cubic Co2FeSi (Fm-3m), +2.25% biaxial strain in the (001) plane by HSE => density of states N(E) averaged over approximately E_F ± 0.2 eV 0.117 states/eV per atom, spin polarization near the Fermi level 100 %, maximum spin magnetic moment on a single atom 3.319 Bohr magnetons, strain energy E_s 12.14 meV/atom, mean in-plane normal stress in the tension-positive convention 7.226 GPa; vs observed: unstrained Co2FeSi (L2_1 full Heusler, Fm-3m): ordered moment 2.6 μB (for Fe, 300 K, XMCD at L2)
tetragonal RuSn2 (I4/mcm) by GGA-PBEsol => formation enthalpy -0.2 eV/atom
ZrCuSn (P-6m2) by optPBE-vdW => density of states N(E) averaged over approximately E_F ± 0.2 eV 0.440 states/eV per atom, energy relative to the P63mc phase 42.56 meV/atom
rhombohedral Sc2Au3In2 (R-3m) by r²SCAN+SOC => density of states N(E) averaged over approximately E_F ± 0.2 eV 0.492 states/eV per atom
orthorhombic W2IrPt (Pmmm) by PET-OMat-S (machine-learned potential) => average volume per atom 15 A^3/atom
rhombohedral MgHg6Se5Te2 (R3m) by r²SCAN => average volume per atom 31 A^3/atom
cubic VInF3 (Pm-3m) by GGA-PBEsol => average volume per atom 14 A^3/atom
tetragonal Au2NiIn (I4/mmm) by HSE => density of states N(E) averaged over approximately E_F ± 0.2 eV 0.332 states/eV per atom, mean Fermi velocity ⟨v_F⟩ 11.27 10⁵ m/s
rhombohedral KIrS2 (R-3m) by r²SCAN+D3(BJ)-ATM => lowest zone-centre optic mode frequency (negative when imaginary) 114.9 1/cm, one-third of the trace of the high-frequency dielectric tensor 7.868, n_∞ (orientational average) 2.805
Cu3P2 (P-4m2) by GGA-PBEsol => average volume per atom 13 A^3/atom
monoclinic LaAsS2 (Cm) by r²SCAN => shear modulus (VRH average) 12.54 GPa, VRH Young's modulus 32.06 GPa, ν (Hill average) 0.279, speed of sound (longitudinal, polycrystalline) 3.316 km/s, shear sound speed (polycrystalline) 1.836 km/s
InS (R-3m), +4.5% shear strain between [11-20] and [0001] by r²SCAN+D3(BJ) (remark: without LO-TO splitting) => highest-frequency Γ mode without LO–TO splitting 296 1/cm; vs observed: unstrained InS (Pnnm): highest zone-centre phonon 317.6 cm⁻¹ (single crystal, 300 K, Raman scattering)
rhombohedral ordered Sr1.75Ca0.25As (R3m) by HSE => average volume per atom 44 A^3/atom
trigonal Sc3Zn2Ga (P-3m1), -0.8% biaxial strain in the (0001) plane by BLYP => density of states N(E) averaged over approximately E_F ± 0.2 eV 0.823 states/eV per atom
orthorhombic Tl3H2F (Immm), at 1.5 GPa by HSE => calculated electronic band gap 0.0 eV
monoclinic Ba6Co2NiGe3 (Cm) by r²SCAN (remark: doubtful) => average volume per atom 37 A^3/atom
hexagonal DyCu3Ga2 (P6/mmm) by GGA-PBEsol => formation enthalpy -0.3 eV/atom
cubic Sr3InO (Pm-3m), +2% biaxial strain in the (001) plane by r²SCAN => lowest zone-centre optic mode frequency (negative when imaginary) 77.73 1/cm, phonon-induced electrical resistivity parallel to the basal plane at 300 K 65.88 μΩ-cm, c-axis electron-phonon resistivity at 300 K 54.38 μΩ-cm, λ_e-ph 0.391, 300 K electron mean free path 4.836 nm
hexagonal CaCdOTe (P6_3mc) by SG4 => calculated electronic band gap 0.5 eV
NbNiCuAl (P63mc) by HISS => average volume per atom 14 A^3/atom
Ti2Ni3 (C2/m), on the lattice of Ti2Pt3 by LDA => density of states N(E) averaged over approximately E_F ± 0.2 eV 1.158 states/eV per atom
HgP2 (Pna21) by GW (G₀W₀@PBE) => calculated electronic band gap 1.7 eV
CdZn2Se2S (Cc) by GGA-PBEsol => CBM effective mass 0.10 m₀
orthorhombic In4AuSb2As3 (Imm2) by HSE => average volume per atom 30 A^3/atom